the learned potential PET-MAD (at r²SCAN's structures) gives BaSi in Cmcm, No. 63 an E_f (MLIP) of -0.552 eV per atom, a signed distance above the hull of other stoichiometries by a machine-learned interatomic potential of -14 meV atom⁻¹ and a MLIP pressure at the DFT cell of -0.3 GPa. In the lab, it shows a formation enthalpy of -100.2 kJ/mol (powder, Knudsen effusion vapour pressures). the learned potential PET-MAD (at r²SCAN's structures) gives Sr2CaP4 in Fdd2, No. 43 an E_f (MLIP) of -1.133 eV per atom, a signed distance above the hull of other stoichiometries by a machine-learned interatomic potential of 14 meV atom⁻¹ and a MLIP pressure at the DFT cell of 0.1 GPa.